Simulation summary

| Crystal | Symmetry | System | Functional | Result | expt. |
|---|---|---|---|---|---|
| hexagonal La5Pb3I | No. 193 | - | PBE | volume 34 Å³/atom | volume = 31.68 Å³/atom (293 K, diffraction) |
| cubic double perovskite Sr2CrMoO6 | - | double counting: following, kelvin: 600 | PBEsol+DMFT at 600 K, paramagnetic | energy gap from paramagnetic DMFT 0.0 eV; largest dynamically screened local magnetic moment along a single axis in the paramagnetic phase (DMFT) 2.6 μ_B | - |